Compound, Symmetry, Method, Result, observed
HfInTiZn, P4mm, r2SCAN, intraband plasma frequency 3.77 eV; root-mean-square Fermi velocity 4.51 ×10⁵ m/s; electrical resistivity times electron MFP 16.8 ×10⁻¹⁶ Ω m²; lowest Drude plasma frequency 2.64 eV; maximum plasma energy ħω_p 4.23 eV; product of resistivity and electron mean free path along the most favourable axis 13.8 ×10⁻¹⁶ Ω m², -
K4ZnW3O12, P-1, r2SCAN, DOS effective mass md* of the conduction band 9.2 m0; Nc at room temperature 7e+20 cm⁻³; energy difference between the first and second conduction bands 0.06 eV; hole eff. mass 32 m0; hole density-of-states effective mass 11 m0; VB effective density of states at room temperature 9.1e+20 cm⁻³, -
CrMg3N3, Cmcm, r2SCAN, principal EFG component Vzz at the Cr site 6.68 ×10²¹ V/m²; Cr quadrupolar asymmetry parameter ηQ 0.03; modulus of the chromium nuclear quadrupole coupling e²Qq/h 24.2 MHz; highest nuclear quadrupole resonance frequency of chromium 12.1 MHz, -
monoclinic double perovskite HoO6Sr2Ta, -, r2SCAN, ⟨q_Bader⟩(Sr) 1.62 e; ⟨q_Bader⟩(Ho) 2.17 e; ⟨q_Bader⟩(Ta) 3.01 e; ⟨q_Bader⟩(O) -1.40 e, -
GeIr4Sn3, Pm, r2SCAN, intraband plasma frequency 5.48 eV; root-mean-square Fermi velocity 7.78 ×10⁵ m/s; electrical resistivity times electron MFP 13.3 ×10⁻¹⁶ Ω m²; lowest Drude plasma frequency 4.04 eV; maximum plasma energy ħω_p 6.29 eV; product of resistivity and electron mean free path along the most favourable axis 10.4 ×10⁻¹⁶ Ω m², -
Bi2RuO5, P21/c, r2SCAN, ⟨q_Bader⟩(Bi) 1.92 e; ⟨q_Bader⟩(Ru) 1.87 e; ⟨q_Bader⟩(O) -1.14 e, -
CuPd3Sr2, R-3m, r2SCAN, bulk elastic modulus 84 GPa, -
TlSmW2O8, C2/c, r2SCAN, bulk elastic modulus 103 GPa, -
Rh2RuY3, Cmmm, r2SCAN, elastic tensor component C11 179 GPa; elastic tensor component C12 98.5 GPa; elastic tensor component C13 77.7 GPa; elastic tensor component C22 179 GPa; elastic tensor component C23 78.2 GPa; elastic tensor component C33 198 GPa, -
Hf2MnSb5Zr8, I422, r2SCAN, modulus of the zirconium nuclear quadrupole coupling e²Qq/h 19.4 MHz; highest nuclear quadrupole resonance frequency of zirconium 5.64 MHz; principal EFG component Vzz at the Mn site 4.60 ×10²¹ V/m²; Mn quadrupolar asymmetry parameter ηQ 0.00; modulus of the manganese nuclear quadrupole coupling e²Qq/h 36.7 MHz; highest nuclear quadrupole resonance frequency of manganese 11.0 MHz, -
Ba5Y, P4/mmm, r2SCAN, density of electronic states at εF 0.96 per eV per atom, -
BiO2, C2/c, GW (G0W0 from r2SCAN), calculated electronic band gap 2.53 eV, optical gap = 2.0 eV (at an unstated temperature)
Al4Ca3Ni4, I-43m, r2SCAN, electron occupation of the 3d subshell per nickel atom 8.9; occupied Ni 3d band centre relative to EF -2.02 eV; electron occupation of the 3p subshell per aluminum atom 2.7; occupied Al 3p band centre relative to EF -2.31 eV, -
tetragonal Ca3Ge3Mn2O12 garnet, -, r2SCAN+U, effective mass of electrons 13.00 m0, -
Al3Mg4, C2/m, r2SCAN, partial DOS of Al 3p states at EF per eV and Al atom 0.46, -
Ag3Ca3Cu, C2/m, r2SCAN, E_f -0.24 eV/atom, -
AgBiF6Zn, P-31c, r2SCAN, "effective hole mass parallel to the ab plane 22 m0; c-axis hole mass mh,c 9.6 m0", -
Sc2Pd6B, P4/mmm, r2SCAN, density of electronic states at εF 0.46 per eV per atom, -
HgIn4Te2Se, P2/m, r2SCAN+rVV10, elastic tensor component C46 8.9 GPa, -
Ba2MgNbO6, Fm-3m, r2SCAN, electron occupation of the 5p subshell per barium atom 5.9; occupied Ba 5p band centre relative to EF -10.19 eV; electron occupation of the 4d subshell per niobium atom 2.6; occupied Nb 4d band centre relative to EF -3.13 eV; electron occupation of the 2p subshell per oxygen atom 5.1; occupied O 2p band centre relative to EF -1.69 eV, -
CaCrNbO6Sr, Pc, r2SCAN+U, elastic tensor component C46 -0.9 GPa, -
Ba6Bi3P, P2_1/c, r2SCAN+rVV10, ΔE_hull 51 meV per atom; cohesive energy per atom 3.60 eV/atom; theoretical density 5.31 g/cm3; energy of formation including the spin-orbit interaction -1.143 eV/atom, -
GeIn2La5, Pbam, r2SCAN, minimum La–Ge interatomic distance 3.09 Å; shortest La–La bond length 3.10 Å; minimum La–In interatomic distance 3.33 Å, -
Ta2TiW3, P4/mmm, r2SCAN, ε1 at 633 nm -1.7; imaginary dielectric function ε2(633 nm) 14, -
AlSe3Si, P-31m, r2SCAN+rVV10 shifted to the HSE06 gap, refractive index in the long-wavelength limit 2.69; clamped-ion dielectric permittivity ε(∞) 7.24; index of refraction at 589 nm 2.89; long-wavelength refractive-index anisotropy 0.386; birefringence Δn at 589 nm 0.488; photon energy at which the direct absorption coefficient reaches 1 μm⁻¹ 2.99 eV, -
BaLaAgTe3, P21/m, r2SCAN+rVV10 shifted to the HSE06 gap, refractive index in the long-wavelength limit 2.70; clamped-ion dielectric permittivity ε(∞) 7.29; index of refraction at 589 nm 3.08; long-wavelength refractive-index anisotropy 0.058; birefringence Δn at 589 nm 0.096; photon energy at which the direct absorption coefficient reaches 1 μm⁻¹ 2.16 eV, -
Mg3CuAu12, P4/mmm, r2SCAN, spectral reflectance R(λ) at 450 nm 50 %; spectral reflectance R(λ) at 550 nm 57 %; spectral reflectance R(λ) at 633 nm 81 %; spectral reflectance R(λ) at 650 nm 84 %, -
FeGe4La2Mn3, P-4m2, r2SCAN, ⟨q_Bader⟩(La) 1.51 e; ⟨q_Bader⟩(Mn) 0.47 e; ⟨q_Bader⟩(Fe) 0.07 e; ⟨q_Bader⟩(Ge) -1.12 e, -
CsHfNaS3, Cmcm, HSE06, calculated direct gap Eg^dir 2.98 eV; calculated SOC-corrected band gap 2.93 eV; calculated lowest direct energy gap with spin–orbit effects 2.98 eV, -
Cu3PtRh, C2/m, r2SCAN, electronic density of states N(EF) with SO coupling 0.62 per eV per atom; binding energy per atom relative to free atoms (SOC included) 4.47 eV/atom, -
CrCu2Te3, C2/m, HSE06, calculated electronic band gap 0.00 eV, -
NbNi2ScSn2, R3m, r2SCAN shifted to the HSE06 gap, calculated E_onset − Eg 0.71 eV; photon energy at which the direct absorption coefficient reaches 10 μm⁻¹ 1.46 eV; α_direct at λ = 589 nm 39 per μm; theoretical maximum power conversion efficiency of a 0.5 μm thick solar cell from direct absorption 11.3 %, -